First-principles data

crystal; space group; system; theory; remark; result; experimental value
Be4I5Br3; P1; -1.5% biaxial strain in the (001) plane; PBE+D3(BJ); -; electron effective mass 0.91 m₀; -
Cd8 S1 Se1 Te6; No. 25; (100)-plane biaxial strain: +1%, cell clamped out of plane; HSE06@PBE; -; theoretical minimum direct band gap 1.058 eV; -
Co1 N3 Th2; No. 71; -; DFT-r2SCAN; -; density of electronic states g(E) within roughly 0.4 eV on either side of the Fermi level 0.317 states/eV per atom; -
Al1 Ga4 N5; No. 160; -; r2SCAN+rVV10; -; hole effective mass (harmonic mean over directions) 0.448 m₀; -
ZrNiGe half-Heusler; -; -; MACE-MPA-0 (machine-learned potential); -; "isotropic shear modulus μ (Hill approximation) 72.25 GPa; aggregate Young's modulus Y (VRH) 187.4 GPa; stiffness matrix element C11 238.9 GPa; stiffness matrix element C12 110.9 GPa; stiffness matrix element C44 78.35 GPa"; -
L10 PtHg; -; -; PET-OMat-S (machine-learned potential); -; "isotropic shear modulus μ (Hill approximation) 33.32 GPa; aggregate Young's modulus Y (VRH) 92.70 GPa; stiffness matrix element C11 196.0 GPa; stiffness matrix element C12 105.4 GPa; stiffness matrix element C13 123.9 GPa; stiffness matrix element C33 176.6 GPa"; -
Co2 Ni4 Pd1 Pt1; No. 47; -; EAM (force field); -; "isotropic shear modulus μ (Hill approximation) 60.81 GPa; aggregate Young's modulus Y (VRH) 164.6 GPa; νH 0.353; longitudinal sound speed in the polycrystalline material 4.831 km/s; transverse elastic wave velocity in the polycrystal 2.303 km/s; elastic Debye temperature θD 338.3 K"; -
Li1 Pt2 Sn1; No. 194; -0.75% (0001) biaxial strain; MACE-MPA-0 (machine-learned potential); -; volume per atom 18.1 Å3/atom; -
S1 Se1 Sn1; No. 164; with the lattice vectors of WSSe; DFT-r2SCAN; -; density of electronic states g(E) within roughly 0.2 eV on either side of the Fermi level 0.460 states/eV per atom; -
B2 Nb1 Ta1; No. 123; -; SCAN; -; "density of electronic states g(E) within roughly 0.2 eV on either side of the Fermi level 0.184 states/eV per atom; mean Fermi speed 5.448 10⁵ m/s"; -
Mn2 S1 Se1; No. 166; (0001)-plane biaxial strain: +4.5%, cell clamped out of plane; DFT-PBE; -; "highest spin magnetic moment among all atomic sites 4.218 μB; ΔE vs. the undeformed cell 35.02 meV atom⁻¹; mean in-plane stress σ∥ (positive = tensile) 6.354 GPa"; -
RbPbI2Br; P4/mmm; -; PBE0@PBE; -; theoretical electronic band gap 2.74 eV; -
Ag1 Cu2 Pd1; No. 123; -0.75% (001) biaxial strain; SevenNet-0 (machine-learned potential); -; volume per atom 14.2 Å3/atom; -
Cs2 F6 Pd1; No. 225; ε_[111] = +1%, uniaxial; SCAN; doubtful; hole effective mass (harmonic mean over directions) 5.263 m₀; -
Ga1 In1 P1 Sb1; No. 160; ε_[0001] = -1.6%, uniaxial; revPBE+D3; -; "ΔE vs. the undeformed cell 2.361 meV atom⁻¹; uniaxial stress (+ tensile, − compressive) -1.694 GPa"; -
defect chalcopyrite cadmium thioaluminate; -; (110)-plane biaxial strain: +2%, cell clamped out of plane; DFT-PBEsol; -; "ΔE vs. the undeformed cell 4.899 meV atom⁻¹; mean in-plane stress σ∥ (positive = tensile) 1.857 GPa"; -
Fe2 Mn1 Ni1; No. 47; -; DFT-r2SCAN; -; "density of electronic states g(E) within roughly 0.2 eV on either side of the Fermi level 0.598 states/eV per atom; mean Fermi speed 3.743 10⁵ m/s; spin polarization near EF -51.99 %; highest spin magnetic moment among all atomic sites 3.404 μB"; -
Co2 Rh1 Ta1; No. 123; -; DFT-PBEsol; -; "a 3.704 Å; unit cell dimension c 3.645 Å; crystal density 13.34 g/cc; mean nearest-neighbour (NN) spacing 2.598 Å; minimum first-shell distance around Ta 2.598 Å; longest Ta bond length in the first coordination shell 2.619 Å"; -
L10 PtZn; No. 123; (001)-plane biaxial strain: -3.6%, cell clamped out of plane; MACE-MPA-0 (machine-learned potential); without LO-TO splitting; maximum zone-center phonon frequency (no LO-TO splitting) 226 cm^-1; -
La2TaAsO8; Cm; -1% biaxial strain in the (001) plane; DFT-PBE; -; "ΔE vs. the undeformed cell 0.849 meV atom⁻¹; mean in-plane stress σ∥ (positive = tensile) -1.093 GPa"; -
trigonal selenium; No. 154; -2.4% (10-10) biaxial strain; PBE+D3; -; volume per atom 25.3 Å3/atom; unstrained Se (P3221): volume 27.10 Å³/atom (diffraction)
C6 Si2 Ta7 W1; No. 8; ε_[001] = -0.8%, uniaxial; DFT-PBE; -; volume per atom 12.7 Å3/atom; -
Mg3 O7 Zr2; No. 36; -; DFT-r2SCAN; -; "crystal density 4.480 g/cc; mean nearest-neighbour (NN) spacing 2.015 Å; a 18.67 Å; b-axis length 5.361 Å; unit cell dimension c 5.441 Å; Zr-site bond length averaged over the 6 nearest neighbours 2.107 Å"; -
HgTe; P3221; -; PBE+D4; -; electron effective mass 0.63 m₀; HgTe (phase not stated): electron mass 0.03 m_e (bulk, approximate value)